Simulation summary

Crystal, Space group, System, Functional, Remark, Result, experiment
Pt2GeSi, Pmn2_1, -, PBEsol, -, density of states within about 0.2 eV of the Fermi energy 0.228 states/eV per atom, -
diamond cubic Si(311), -, "film thickness: 9.8 Å, termination: H", WC, -, EA 3.62 eV, -
BN, P-6m2, "2D sheet, 1-layer", HSE06, -, calculated lowest direct band-gap energy E_dir 6.099 eV, "BN (hexagonal (layered), P63/mmc): smallest direct gap 6.42 eV (film, 300 K, photocurrent excitation spectroscopy)"
In2Co5TiN2, I4/mmm, -, PBEsol, -, density ρ 8.662 g cm⁻³; mean nearest-neighbour (NN) spacing 2.078 Å; cell parameter a 5.462 Å; unit cell dimension c 7.712 Å; mean nearest-neighbour (NN) distance of titanium for a coordination number of 2 1.987 Å; mean nearest-neighbour (NN) distance of cobalt for a coordination number of 2 1.920 Å, -
InGa4Sb5, R3m, "(11-20) surface, 8.8 Å film", PBE+D3, -, EA 3.92 eV, -
YCe2O3, P-3m1, "Hf dopant on an Y site, 1 out of 4", r2SCAN, doubtful, density of states within about 0.4 eV of the Fermi energy 1.133 states/eV per atom, -
RuBiO3, R3c, "Pd dopant on a Ru site, doped with 25% palladium", PBEsol, doubtful, change in average atomic volume 2.660 %, -
SiGe, Amm2, "(010) surface, 9.9 Å film, hydrogen-capped", PBE, -, EA 3.47 eV, -
NiCoSi4(101), P4/mmm, film thickness 12.3 Å, PBE, doubtful: it includes the strain energy of another functional's geometry, surface formation energy 1.41 J/m2, -
GaAlB4N6, Pm, "neutral B monovacancy (site 3 of 4), 24-atom simulation cell", r2SCAN, -, "avg. 1NN radial relaxation around the defect (+ outward, − inward) 0.167 Å; displacement d_max of the most displaced host atom 0.270 Å", -
TiMgO3, C2/m, -, PBE, -, εs 10.3, "TiMgO3 (R-3): static permittivity 17 (ceramic, at 1 MHz)"
InN, F-43m, "(110) surface, 8.9 Å film", WC, -, EA 4.82 eV, InN (P63mc): electron affinity 5.8 eV (approximate)
InAlO3, P63/mmc, -, PBE0@PBE, -, calculated energy band gap 4.73 eV, -
InGaPAs, Pmm2, -, PBEsol, -, calculated widest gap in the density of states around EF 0.264 eV; calculated electronic gap between occupied and empty levels 0.264 eV, -
Cu3Ni(11-20), R-3m, film thickness 7.5 Å, PBE, -, net spin moment 0.09 μB per atom, -
rutile TiO2, P42/mnm, "(100) surface, 9.3 Å film", MACE-MPA-0+D3(BJ) (machine-learned potential), -, surface formation energy 1.02 J/m2, "TiO2 (rutile, P42/mnm): mean surface energy 2.2 J/m² (calorimetry)"
Y2CSe, -, "(11-20) film, about 7 Å thick (on the ordered crystal's own axes)", PBE, -, EA 2.53 eV, -
L12 LaPb3, Pm-3m, "(111) surface, 11.5 Å film", RPBE, doubtful, density of states within about 0.2 eV of the Fermi energy 0.798 states/eV per atom, -
PbSbAsO6, P312, -, PBE, -, mean electronic dielectric constant ε∞ 4.525; n∞ (orientational average) 2.127, -
MnSb2F12, P-1, "2D sheet, 2 layers thick", rVV10, -, largest atomic spin magnetic moment 4.144 Bohr magnetons, -
tetragonal WMgSr2O6, -, "neutral antisite W on the Mg sublattice, 40-atom supercell, elemental reference states", r2SCAN+D3(BJ)-ATM, doubtful, formation energy E_f 4.52 eV, -
ZnCdO2, R3m, "neutral O monovacancy (next to 3 Cd and 1 Zn), 28-atom supercell, elemental reference states", SevenNet-0+D3(BJ) (machine-learned potential), -, formation energy E_f 2.51 eV, -
AlGaInAs3(11-20), P3m1, film thickness 4.2 Å, SevenNet-l3i5 (machine-learned potential), -, surface formation energy 0.43 J/m2, -
Al5Ni, C2/m, "Ge dopant on an Al site (site 1 of 3), biaxially strained by +4.5% in the (001) plane ({111} in cubic notation), 20% replaced by germanium", PBEsol, -, density of states within about 0.4 eV of the Fermi energy 0.427 states/eV per atom, -